DFT results

With HSE06, we obtain for a (11-20)-oriented surface of LaRhGe in P6_3/mmc, hexagonal (4.2 Å thick) a computed band gap of 0.00 eV. Calculations on CsRb2ScF6 in Fm-3m, cubic with HISS yield a computed band gap of 8.67 eV. With r²SCAN+D3(BJ), we obtain for a nanosheet of VPt3S4Se4 in Pm, monoclinic (2 layers thick) a computed band gap of 0.34 eV. With r²SCAN+rVV10, we obtain for a (100)-oriented surface of SrGeOSe2 in P2_12_12_1, orthorhombic (4.6 Å thick) a computed band gap of 2.75 eV. As measured, bulk SrGeOSe2 (orthorhombic, P212121) has a band gap of 3.16 eV. Calculations on Sr2Pt2Sn in C2/c, monoclinic with HSE06 yield a computed band gap of 0.00 eV. Calculations on the (11-20) surface of YZnAsO in R-3m (3.9 Å film) with HISS yield a computed band gap of 2.50 eV. Measurements on bulk YZnAsO (P4/nmm) find a band gap of 1.9 eV (optical). Calculations on the (001) surface of La2GaN3 in C2/c (5.9 Å film) with HSE06 yield a computed band gap of 2.30 eV. Calculations on a (100)-oriented surface of Co2Cu5 in C2/m, monoclinic (4.1 Å thick) with PBEsol yield a computed band gap of 0.00 eV. With r2SCAN, we obtain for a (101) film of YAuBi2 (about 8 Å thick ({112} on the underlying tetragonal axes), with P for the outermost Bi) a computed band gap of 0.00 eV. Calculations on a (110)-cut slab of LaO (with a thickness of about 10 Å) with HISS yield a computed band gap of 0.00 eV. Calculations on a (100)-oriented surface of Li2RuSnO6 in Pnn2, orthorhombic (9.8 Å thick) with HSE06 yield a computed band gap of 1.13 eV. With PBEsol, we obtain for a nanosheet of In3GaSe4 a computed band gap of 1.65 eV.